Nb5Ni in Cmmm, uniaxially strained by -1% along [001] by r2SCAN -> atomic volume 16.7 Å³ per atom [measured: unstrained Nb5Ni (Fd-3m): volume 16.44 Å³/atom (diffraction)]
Mn3FePd4 in P4/mmm by r2SCAN (remark: not the ground state) -> atomic volume 14.7 Å³ per atom
LaLiIn in P63/mmc by r2SCAN -> atomic volume 26.3 Å³ per atom
W3Co4Ag in P3m1 by PBEsol -> atomic volume 13.4 Å³ per atom
In3GaSbAs3 in R3m, at a pressure of 4 GPa by PBEsol -> atomic volume 26.6 Å³ per atom
POCl3 in Pmn21, at a pressure of 3 GPa by rev-vdW-DF2 -> atomic volume 22.3 Å³ per atom
ScPt2Ga7 in I4/mmm by r2SCAN -> atomic volume 17.3 Å³ per atom
SrWPO2 in P4/mmm, at a pressure of 4 GPa by PBEsol -> atomic volume 15.0 Å³ per atom
Nb2AgTe4 in P3m1 by r2SCAN+rVV10 -> atomic volume 26.0 Å³ per atom
CsHfI3 in P63/mmc by r2SCAN -> atomic volume 40.1 Å³ per atom
MgHg6Te7 in R3m by PBEsol -> atomic volume 34.4 Å³ per atom
KAgO2 in Pmmm, biaxial ε∥ = -2%, (001) plane by SCAN -> atomic volume 15.1 Å³ per atom
CaSnCl6 in R-3 by HSE06 -> atomic volume 27.3 Å³ per atom
Cs2ZrClBr5 in I4mm by PBEsol -> atomic volume 34.3 Å³ per atom
Mn2CoAuSb2 in P-4m2 by mBEEF -> atomic volume 18.6 Å³ per atom
C5H10N2NiO8 in P-1, at a pressure of 4 GPa by r2SCAN+rVV10 -> atomic volume 8.0 Å³ per atom [measured: C5H10N2NiO8 (P-1) at ambient pressure: volume 9.37 Å³/atom (200 K, diffraction)]
Ni5Al6 in Immm by PBEsol -> atomic volume 12.5 Å³ per atom
rock salt GaTe in Fm-3m by PBEsol -> atomic volume 24.3 Å³ per atom [measured: GaTe (C2/m): volume 29.94 Å³/atom (diffraction)]
ZrTiSnS6 in R-3, ordered R-3 structure with 100% unlike-atom pairs by HSE06+D3 -> atomic volume 22.2 Å³ per atom
CTi2 in P-3m1 by SevenNet-0 (machine-learned potential) -> atomic volume 13.3 Å³ per atom
In3Al3As2Sb4 in P3m1 by r2SCAN -> atomic volume 30.1 Å³ per atom
VNi2S6 in C2/m by r2SCAN+rVV10 -> atomic volume 17.4 Å³ per atom
ScInPo2 in P-3m1 by WC -> atomic volume 32.4 Å³ per atom
Li2MgCoN2 in R3m by PET-OMat-S (machine-learned potential) (remark: not the ground state) -> atomic volume 9.7 Å³ per atom
Ba2FePbS6 in P4/mmm by PBEsol -> atomic volume 24.1 Å³ per atom
HfRhP in Pnma, biaxial ε∥ = +3%, (001) plane by PBEsol -> atomic volume 15.3 Å³ per atom
CoPtPdSi3 in P4mm, at a pressure of 20 GPa by MACE-MPA-0 (machine-learned potential) (remark: doubtful: it relaxed to a cell whose proportions differ from the given one's by over 8%) -> atomic volume 12.1 Å³ per atom
Pr2O2S in P-3m1 by r2SCAN -> atomic volume 18.5 Å³ per atom
C4H6I2N2Zn in Cmcm, at a pressure of 0.5 GPa by r2SCAN+D3(BJ)-ATM -> atomic volume 16.2 Å³ per atom [measured: C4H6I2N2Zn (Cmcm) at ambient pressure: volume 17.37 Å³/atom (220 K, diffraction)]
V2In in Cmcm by PET-MAD-S 1.6 (machine-learned potential) -> atomic volume 15.8 Å³ per atom
ZrRhAl5 in P4/mmm by r2SCAN -> atomic volume 16.8 Å³ per atom
TaMoCo3Cu in R3m by SOGGA11 (remark: doubtful) -> atomic volume 13.1 Å³ per atom